Computed values

Task: estimate the HSE06 hybrid DFT result for hexagonal Pt5 W1 (#189).
Answer: volume 15.1 Å³ per atom

Q: What does r2SCAN meta-GGA give for rhombohedral Ca1 Ge1 In4 Se8 (#160)?
A: The volume is 27.8 Å³ per atom.

Task: estimate the MACE-MPA-0 (machine-learned potential) result for rhombohedral Al4 As2 P1 Sb1 (#160).
Answer: volume 24.0 Å³ per atom

Task: estimate the rev-vdW-DF2 result for 4H-SnS$_2$ (#186) (uniaxial strain ε = -2.4% along [11$\bar{2}$0]).
Answer: volume 22.9 Å³ per atom

Task: estimate the optPBE-vdW result for orthorhombic C3 O1 Ti4 (#65).
Answer: volume 10.2 Å³ per atom

Task: estimate the PET-OMat-S (machine-learned potential) result for InGaBAlP4 (Pm).
Answer: volume 19.6 Å³ per atom

Q: What does DFT-LDA give for Y2S3 (P-3m1)?
A: The volume is 21.9 Å³ per atom.
When Y2S3 (P21/m) is measured, the volume is 23.57 Å³/atom (293 K, diffraction).

Task: estimate the PET-OMat-S+D3(BJ) (machine-learned potential) result for tetragonal Ag1 Au2 P1 S4 (#121).
Answer: volume 20.7 Å³ per atom

Task: estimate the r2SCAN meta-GGA result for tetragonal Cu1 Na2 O2 Rb1 (#139).
Answer: volume 16.9 Å³ per atom

Task: estimate the HSEsol result for tetragonal ordered ZnSe$_{0.8}$Te$_{0.2}$ (#119) (under biaxial strain of +2% in the (100) plane).
Answer: volume 24.0 Å³ per atom

Q: What does vdW-DF3-opt2 give for rhombohedral Hf1 Ir1 Ta1 Ti3 (#160)?
A: The volume is 17.0 Å³ per atom.

Q: What does PET-OMAD-S (machine-learned potential) give for trigonal C1 N1 Nb2 Ta2 (#156)?
A: The volume is 13.5 Å³ per atom.

Q: What does HSE06 hybrid DFT give for PtPd2 (P-3m1)?
A: The volume is 14.9 Å³ per atom.

Q: What does SevenNet-l3i5 (machine-learned potential) give for triclinic Ca2 Ge1 O10 Pb1 Zr2 (#1)?
A: The volume is 14.2 Å³ per atom.

Q: What does r2SCAN meta-GGA give for orthorhombic Ag1 Pt1 V1 W1 (#47)?
A: The volume is 15.1 Å³ per atom.

Q: What does HSE06+D3(BJ) give for Ba2IrNi (R3m)?
A: The volume is 30.6 Å³ per atom.

Q: What does SevenNet-l3i5 (machine-learned potential) give for rhombohedral Al3 As3 Ga1 Sb1 (#160)?
A: The volume is 25.1 Å³ per atom.

Q: What does HSE06 hybrid DFT give for trigonal Co4 Ge2 Mn3 (#164) (remark: doubtful)?
A: The volume is 12.8 Å³ per atom.

Q: What does HSE06 hybrid DFT give for Mg2Cd2SSe3 (P3m1)?
A: The volume is 26.8 Å³ per atom.

Task: estimate the HSE06 hybrid DFT result for monoclinic Cu8 Ni1 Rh1 (#10).
Answer: volume 12.0 Å³ per atom

Task: estimate the PBEsol+U+D4 result for trigonal ordered Zn$_{0.5}$Hg$_{0.5}$S (#156).
Answer: volume 21.8 Å³ per atom

Q: What does CHGNet 0.3.0 (machine-learned potential) give for Cu4Hg2SiGeS8 (Pm) (-0.5% uniaxial strain along [100])?
A: The volume is 20.0 Å³ per atom.

Q: What does HSE06 hybrid DFT give for tetragonal Ag2 Si1 (#129)?
A: The volume is 17.5 Å³ per atom.

Q: What does r2SCAN meta-GGA give for rhombohedral Al$_4$C$_3$ (#166) (under biaxial strain of +2% in the (10$\bar{1}$0) plane)?
A: The volume is 11.8 Å³ per atom.
In experiments on unstrained Al4C3 (R-3m), the volume is 11.42 Å³/atom (diffraction).